DFT results

Task: estimate the r²SCAN+rVV10 result for monoclinic Y6Bi5Se (C2/m).
Answer: interband contribution to ε2 at 3 eV 12 and interband contribution to ε2 at 5 eV 9.5

Q: What does r2SCAN meta-GGA give for tetragonal Ti12PdAl3 (P4/mmm)?
A: The average Bader volume per Ti atom is 14.3 Å³, the average Bader volume per Pd atom is 26.0 Å³ and the average Bader volume per Al atom is 22.2 Å³.

Q: What does r2SCAN meta-GGA give for orthorhombic Mg3Pd4In4 (Immm)?
A: The unscreened free-electron (Drude) plasma energy is 5.63 eV, the smallest principal Drude plasma energy ħω_p is 4.79 eV, the lowest plasmon energy is 11.00 eV, the plasmonic figure of merit −ε′/ε″ at 633 nm is 0.97, the solar absorptance αs (opaque) is 25 % and the VLT (10 nm film) is 26 %.

Q: What does r2SCAN meta-GGA give for tetragonal Pd9Al2Sn (P4/mmm)?
A: The Fermi-level DOS projected onto Pd 4d orbitals (per eV per Pd atom) is 0.72, the Fermi-level DOS projected onto Al 3p orbitals (per eV per Al atom) is 0.16, the Fermi-level DOS projected onto Sn 5s orbitals (per eV per Sn atom) is 0.14 and the Fermi-level DOS projected onto Sn 5p orbitals (per eV per Sn atom) is 0.25.

Task: estimate the r2SCAN meta-GGA result for orthorhombic Sc5In2Te2 (Cmce).
Answer: modulus of elasticity in shear 37.4 GPa, modulus of elasticity 95.0 GPa, negative ratio of transverse to axial strain 0.27, density 5.44 g/cm^3, B 68.9 GPa and universal anisotropy index A^U 0.11

Q: What does r2SCAN meta-GGA give for tetragonal ordered LaAu2Sn0.5Ge1.5 (P-4m2)?
A: The Fermi-level DOS projected onto La 5d orbitals (per eV per La atom) is 0.54, the Fermi-level DOS projected onto La 4f orbitals (per eV per La atom) is 0.11, the Fermi-level DOS projected onto Au 5d orbitals (per eV per Au atom) is 0.11, the Fermi-level DOS projected onto Sn 5s orbitals (per eV per Sn atom) is 0.059, the Fermi-level DOS projected onto Sn 5p orbitals (per eV per Sn atom) is 0.36 and the Fermi-level DOS projected onto Ge 4s orbitals (per eV per Ge atom) is 0.049.

Task: estimate the r²SCAN+rVV10 result for monoclinic Fr2TlBr3 (C2/m).
Answer: energy above hull (E_hull) 61 meV per atom, density 5.52 g/cm^3 and ΔEf with SOC -1.557 eV/atom

Q: What does r2SCAN meta-GGA give for tetragonal Ni2GaSi (P4/mmm)?
A: The Fermi-level DOS projected onto Ni 3d orbitals (per eV per Ni atom) is 0.22, the Fermi-level DOS projected onto Ga 4s orbitals (per eV per Ga atom) is 0.065, the Fermi-level DOS projected onto Ga 4p orbitals (per eV per Ga atom) is 0.16 and the Fermi-level DOS projected onto Si 3p orbitals (per eV per Si atom) is 0.13.

In the lab, C4H4N6O5 (P21/c) shows a volume of 9.84 Å³/atom (294 K, diffraction).
Q: What does r²SCAN+rVV10 give for C4H4N6O5 (P21/c)?
A: The mean atomic volume is 9.3 Å^3/atom.

Q: What does r²SCAN+rVV10 give for tetragonal PdBi4 (P4/nbm)?
A: The E_form is -0.08 eV/atom.

Task: estimate the r2SCAN meta-GGA result for tetragonal CaCuRhF6 (P42nm).
Answer: E_form -2.45 eV/atom

Task: estimate the r2SCAN meta-GGA result for Cu3GeS4 (Pmn21).
Answer: interband contribution to ε2 at 3 eV 3.4 and interband contribution to ε2 at 5 eV 7.1

Q: What does r2SCAN meta-GGA give for rhombohedral CaRh4Ga2Si (R-3m)?
A: The D(EF) is 0.29 per eV per atom.

Q: What does r²SCAN+rVV10 give for triclinic C14H13BrF4N2O (P-1)?
A: The C 2p orbital occupancy per atom is 2.7, the band center ε_2p − E_VBM of occupied C states is -5.31 eV, the H 1s orbital occupancy per atom is 0.6, the band center ε_1s − E_VBM of occupied H states is -5.11 eV, the O 2p orbital occupancy per atom is 4.7 and the band center ε_2p − E_VBM of occupied O states is -4.79 eV.

Task: estimate the r2SCAN meta-GGA result for monoclinic Cu7Au3Ga4 (C2/m).
Answer: Ga 4p orbital occupancy per atom 2.6 and barycentre of the filled part of the Ga 4p band referenced to the Fermi energy -4.03 eV

Q: What does r2SCAN meta-GGA give for hexagonal Zr5Ga3S (P63/mcm)?
A: The bulk resistivity times mean free path along the axis where the product is largest is 31.9 ×10⁻¹⁶ Ω m².

Task: estimate the r²SCAN+rVV10 result for CH6N6O (P21/c).
Answer: E_form -0.19 eV/atom

Task: estimate the HSE06 hybrid DFT result for tetragonal ordered Hg0.5Cd0.5At2 (P-4m2).
Answer: calculated smallest valence-to-conduction band separation at the same k-point 1.48 eV, calculated Eg (with SOC) 0.56 eV and calculated direct band gap with SOC 0.56 eV

Q: What does r2SCAN meta-GGA give for orthorhombic BaTiOF4 (Pbcm)?
A: The electron m* (∥ c) is 1.9 mₑ.

Task: estimate the r2SCAN meta-GGA result for Ca2Ir4ZnP3 (P-4m2).
Answer: mean Bader effective charge QB of Ca 1.41 e, mean Bader effective charge QB of Ir -0.68 e, mean Bader effective charge QB of Zn 0.45 e and mean Bader effective charge QB of P -0.18 e

Q: What does r2SCAN meta-GGA give for orthorhombic SrPdZn (Pnma)?
A: The interband contribution to ε2 at 0.5 eV is 44, the interband contribution to ε2 at 0.75 eV is 35, the interband contribution to ε2 at 1 eV is 26, the interband contribution to ε2 at 1.25 eV is 21, the interband contribution to ε2 at 1.5 eV is 19 and the interband contribution to ε2 at 2 eV is 17.

Task: estimate the r2SCAN meta-GGA result for monoclinic RbCoTaS3 (P21/m).
Answer: density of states at the Fermi level with spin-orbit coupling 0.17 per eV per atom and cohesive energy with SOC 4.74 eV/atom

Q: What does HSE06 hybrid DFT give for tetragonal SrCu2F8 (I422)?
A: The calculated smallest valence-to-conduction band separation at the same k-point is 4.10 eV and the calculated Eg (with SOC) is 3.95 eV.

Task: estimate the r²SCAN + SOC result for Y3Co8Zn (R3m).
Answer: magnetic anisotropy energy density 0.78 MJ/m³, magnetocrystalline anisotropy (MCA) 0.11 meV per magnetic atom, magnetocrystalline anisotropy field μ₀H_A 2.9 T, magnetic hardness parameter 1.46, theoretical (BH)_max 91 kJ/m³ and magnetization due to electron spin 0.68 T

Task: estimate the r²SCAN+rVV10 result for rhombohedral HgInPSe (R3m).
Answer: B/G 2.70, longitudinal wave velocity 3.75 km s⁻¹, transverse sound velocity 1.87 km s⁻¹, Debye-averaged speed of sound 2.10 km s⁻¹, Debye temperature θD 208 K and minimum lattice thermal conductivity 0.46 W m⁻¹ K⁻¹

Q: What does r²SCAN+rVV10 give for monoclinic LiICl6 (C2/m)?
A: The m*_DOS,h is 6.7 mₑ, the effective valence band density of states (300 K) is 4.4e+20 cm^-3 and the energy separation ΔE to the next valence band is 0.26 eV.

Task: estimate the r2SCAN meta-GGA result for monoclinic Mg3Sc4Se8 (C2/m).
Answer: average Bader volume per Mg atom 6.0 Å³, average Bader volume per Sc atom 11.2 Å³ and average Bader volume per Se atom 32.7 Å³

Q: What does r2SCAN meta-GGA give for monoclinic CaMg3Rh (P21/m)?
A: The mean atomic volume is 22.8 Å^3/atom.

Task: estimate the r2SCAN meta-GGA result for cubic Ba2CaPtO6 (Fm-3m).
Answer: average on-site plus induced spin moment μs per Pt 1.98 μ_B

Q: What does r2SCAN meta-GGA give for rhombohedral Ti2AuAl3 (R-3m)?
A: The average Bader volume per Ti atom is 13.0 Å³, the average Bader volume per Au atom is 31.4 Å³ and the average Bader volume per Al atom is 13.1 Å³.

Q: What does r2SCAN meta-GGA give for KSr2AtO6 (R-3)?
A: The energy separation ΔE to the next valence band is 0.09 eV.

Q: What does r²SCAN+rVV10 give for Sr2Pd3BiSb4 (P-4m2)?
A: The intraband plasma frequency is 2.79 eV, the rms Fermi velocity ⟨v_F²⟩^(1/2) is 4.28 ×10⁵ m/s, the λ × ρ0 is 30.9 ×10⁻¹⁶ Ω m², the smallest principal plasma frequency is 1.80 eV, the ωp,max is 3.17 eV and the ρ × λ (best axis) is 25.5 ×10⁻¹⁶ Ω m².